1. AlB₃N₄ (112̄0) (P3m1), 4.1 Å thick film: GGA-PBE ionisation energy 5.25 eV
2. purple plague (Al₂Au) (Fm3̄m), (1 1 1) slab, 13.9 Å thick film: GGA-PBEsol γ_surf 1.20 J/m^2
3. perovskite KO₃Ta, neutral V_{K} defect, 40-atom cell, chemical potentials of the pure elements: r²SCAN defect formation energy 4.93 eV
4. CMo₂N₂Nb (P3m1), B_{C} defect, substitution level 1/4: r²SCAN density of electronic states g(E) within roughly 0.4 eV on either side of the Fermi level 0.248 states/eV per atom
5. Sb₂Te₃ (R3̄m), sheet, thickness of 2 layers: GGA-PBE calculated VBM–CBM gap 0.40 eV [experiment: bulk Sb2Te3 (R-3m): band gap 0.3 eV (300 K)]
6. Fe3Co2Ni (P-3m1), (11-20) surface, 6.0 Å film: r2SCAN+rVV10 density of electronic states g(E) within roughly 0.2 eV on either side of the Fermi level 0.502 states/eV per atom, electron spin polarization in an energy window around EF -53.82 %, maximum site-projected spin moment 3.208 μB
7. Pb2ZrTiO6 (R3m): GGA-PBEsol volume per atom 13.3 Å³ per atom
8. double perovskite MgO₆Sr₂W (1 0 0) (I4/m), 8.3 Å thick film: r²SCAN ionisation energy 5.53 eV
9. tolbachite (CuCl2) (C2/m): PBE+D4 maximum site-projected spin moment 0.526 μB [experiment: ordered moment 0.5 μB (for Cu, at 2 K, by neutron diffraction, on a powder)]
10. 3R-GaSe: PBE+D3(BJ) lattice parameter a 3.774 angstrom, cell parameter along the c axis 23.70 angstrom, calculated density 5.069 g/cm³, mean distance to the closest neighbouring atom 2.459 angstrom, mean interlayer spacing ⟨d⟩ 7.899 angstrom [experiment: a = 3.755, c = 23.92 Å (γ); GaSe (hexagonal, layered): density 5.03 g/cm³]
11. Te₂Zr (P3̄m1): PBE+D3(BJ) density of electronic states g(E) within roughly 0.2 eV on either side of the Fermi level 0.336 states/eV per atom, average vF 5.392 10⁵ m/s
12. O₄SrW (I4₁/amd), vanadium at the W position, 25% V doping: PBEsol+U calculated largest gap near EF 3.847 eV, calculated energy gap between occupied and unoccupied states 0.103 eV
13. fergusonite LaNbO4 (C2/c), (010) surface, 5.7 Å film: HSE06@PBE ionisation energy 8.01 eV
14. FeMnNi₉Pt (P4mm): GGA-PBEsol calculated VBM–CBM gap 0.00 eV
15. zinc-blende GaP (1 1 0) (F4̄3m), 7.7 Å thick film: GGA-PBEsol γ_surf 0.87 J/m^2 [experiment: surface energy 1.9 J/m² (zinc-blende, (110) face)]
16. BiLi₃ (P6₃/mmc), Se_{Bi} defect, substitution level 1/6: LDA (remark: doubtful: the moment doesn't fit the electron count, so bands are partly filled on this k-mesh) total spin magnetic moment of the cell 0.777 μB, maximum site-projected spin moment 0.012 μB
17. SnSi2Ge3 (I-4m2), neutral Ge vacancy (next to 4 Si), 54-atom cell, from the pure elements: AM05 (remark: doubtful: it includes the strain energy of another functional's geometry) defect formation energy 2.57 eV
18. Al2NP (P3m1), (11-20) surface, 6.9 Å film: HSE06+D3(BJ) ionisation energy 5.77 eV
19. CuInSe₂ (R3m): GGA-PBE density of electronic states g(E) within roughly 0.2 eV on either side of the Fermi level 0.172 states/eV per atom, average vF 2.865 10⁵ m/s
20. monoclinic CoSb₂ (0 0 1) (P2₁/c), 5.8 Å thick film: r²SCAN work function Φ 4.31 eV
21. C₃GeSi₃Sn (P3m1): r²SCAN (remark: doubtful: it includes the strain energy of another functional's geometry) ΔEf 0.36 eV atom⁻¹
22. MgS2 (R-3m): PET-OMAD-S (machine-learned potential) ΔEf -0.90 eV atom⁻¹
23. ordered MnS₀.₅Se₀.₅ (112̄0) (P3m1), 6.0 Å thick film: PET-OMat-S (machine-learned potential) (remark: not the ground state) γ_surf 0.41 J/m^2
24. Pt₄Se₁₀Sn (C2/m), sheet, 1-layer: LDA E_vac − E_CBM 4.76 eV